Task: estimate the DFT-PBEsol result for SnZnLi [#216].
Answer: lowest q = 0 optical phonon frequency ν_opt (minus sign if imaginary) 97.94 cm^-1

Q: What does r2SCAN+D3(BJ) give for β-GaS [P63/mmc] (+1.5% uniaxial strain along [0001])?
A: The lattice parameter a is 3.574 Å, the c lattice constant is 15.72 Å, the crystallographic density D_x is 3.888 g/cm3, the mean nearest-neighbour (NN) spacing is 2.326 Å, the shortest Ga–neighbor distance in the first coordination shell is 2.326 Å and the maximum first-shell Ga–neighbour separation r_max is 2.440 Å.
Experimentally, unstrained GaS (P63/mmc) has a = 3.587, c = 15.492 Å (quoted experimental value). Experimentally, unstrained GaS (hexagonal (lamellar), P63/mmc) has a density of 3.86 g/cm³.